Q: What does SevenNet-0 (machine-learned potential) give for TiTaSiGe [No. 6] (remark: without LO-TO splitting)?
A: The ω<sub>max</sub>(Γ) is 339 cm^-1.

Q: What does PET-OMAD-S+D3(BJ) (machine-learned potential) give for zinc-blende InAs ((001) biaxial strain, ε = -0.8%) (remark: without LO-TO splitting)?
A: The ω<sub>max</sub>(Γ) is 222 cm^-1.
Measurements on unstrained InAs (zinc blende, F-43m) find a highest zone-centre phonon of 217.3 cm⁻¹ (300 K, Raman).

Q: What does CHGNet 0.3.0+D3(BJ) (machine-learned potential) give for zinc-blende GaSb [F-43m] (-1.5% biaxial strain in the (111) plane) (remark: without LO-TO splitting)?
A: The ω<sub>max</sub>(Γ) is 120 cm^-1.
When unstrained GaSb (zinc blende, F-43m) is measured, the highest zone-centre phonon is 225.6 cm⁻¹ (Raman scattering).

Q: What does PBE give for a 2D sheet of Ga<sub>2</sub>TeSe (remark: without LO-TO splitting)?
A: The ω<sub>max</sub>(Γ) is 279 cm^-1.

Task: estimate the BLYP result for GaSrLi<sub>3</sub>Te<sub>4</sub> [No. 215] (remark: without LO-TO splitting).
Answer: ω<sub>max</sub>(Γ) 352 cm^-1

Q: What does PBEsol give for RbLaS2 [R-3m] (+2.4% biaxial strain in the (10-10) plane) (remark: without LO-TO splitting)?
A: The ω<sub>max</sub>(Γ) is 233 cm^-1.

Q: What does MACE-MPA-0 (machine-learned potential) give for TiCeKO<sub>4</sub> [No. 129] (remark: without LO-TO splitting)?
A: The ω<sub>max</sub>(Γ) is 832 cm^-1.

Q: What does PBEsol give for hexagonal Na<sub>3</sub>Sb ((0001) biaxial strain, ε = +0.75%) (remark: without LO-TO splitting)?
A: The ω<sub>max</sub>(Γ) is 203 cm^-1.

Task: estimate the MACE-MPA-0 (machine-learned potential) result for SnRuPb<sub>2</sub>O<sub>6</sub> [No. 123] (remark: without LO-TO splitting).
Answer: ω<sub>max</sub>(Γ) 704 cm^-1

Q: What does GFN1-xTB (tight binding) give for SiGe [No. 40] (under +1.5% shear between [001] and [010]) (remark: without LO-TO splitting)?
A: The ω<sub>max</sub>(Γ) is 430 cm^-1.
Experiment gives Si0.5Ge0.5 (diamond-type random alloy, Fd-3m) a highest zone-centre phonon of 490 cm⁻¹ (film, 300 K, Raman scattering).

Task: estimate the PET-OMat-S+D3(BJ) (machine-learned potential) result for SnPbAs<sub>2</sub> [No. 160] (remark: without LO-TO splitting).
Answer: ω<sub>max</sub>(Γ) 238 cm^-1

Task: estimate the rigid-ion Morse (force field) result for TiGeO4 [Cmmm] (remark: without LO-TO splitting).
Answer: ω<sub>max</sub>(Γ) 929 cm^-1

Q: What does PET-OMAD-S (machine-learned potential) give for Pb<sub>3</sub>Ge<sub>7</sub>C<sub>2</sub> [No. 8] (remark: without LO-TO splitting)?
A: The ω<sub>max</sub>(Γ) is 726 cm^-1.

Task: estimate the revPBE result for a 2D sheet of P (remark: without LO-TO splitting).
Answer: ω<sub>max</sub>(Γ) 455 cm^-1

Task: estimate the PET-OMAD-S (machine-learned potential) result for B2 ZnLa ((111) biaxial strain, ε = -1%) (remark: without LO-TO splitting).
Answer: ω<sub>max</sub>(Γ) 127 cm^-1

Task: estimate the PET-OMAD-S (machine-learned potential) result for h-Al<sub>2</sub>Ti (-3.6% biaxial strain in (001), no Poisson relaxation) (remark: without LO-TO splitting).
Answer: ω<sub>max</sub>(Γ) 390 cm^-1

Task: estimate the PBE result for TaTiSi2 [Pmmm] (remark: without LO-TO splitting).
Answer: ω<sub>max</sub>(Γ) 388 cm^-1

Task: estimate the MACE-MPA-0 (machine-learned potential) result for SnAuCuAg [No. 216] (remark: without LO-TO splitting).
Answer: ω<sub>max</sub>(Γ) 129 cm^-1

Q: What does rev-vdW-DF2 give for ZnCdSeTe [No. 25] ((001) biaxial strain, ε = -2%) (remark: without LO-TO splitting)?
A: The ω<sub>max</sub>(Γ) is 212 cm^-1.

Q: What does PBE give for La4N3F3 [P2/m] (remark: without LO-TO splitting)?
A: The ω<sub>max</sub>(Γ) is 537 cm^-1.

Q: What does PET-OMAD-S (machine-learned potential) give for MoCrO<sub>6</sub> [No. 99] (remark: without LO-TO splitting)?
A: The ω<sub>max</sub>(Γ) is 1047 cm^-1.

Q: What does PBEsol give for WZ GaAs (remark: without LO-TO splitting)?
A: The ω<sub>max</sub>(Γ) is 268 cm^-1.
Experiment gives GaAs (P63mc) a highest zone-centre phonon of 267 cm⁻¹ (nanostructure, Raman scattering at room temperature).

Task: estimate the PBEsol result for Ca<sub>2</sub>SO [No. 123] (remark: without LO-TO splitting).
Answer: ω<sub>max</sub>(Γ) 366 cm^-1

Task: estimate the MACE-MPA-0 (machine-learned potential) result for CdSiN<sub>2</sub> [No. 160] (at p = 8 GPa) (remark: without LO-TO splitting).
Answer: ω<sub>max</sub>(Γ) 1028 cm^-1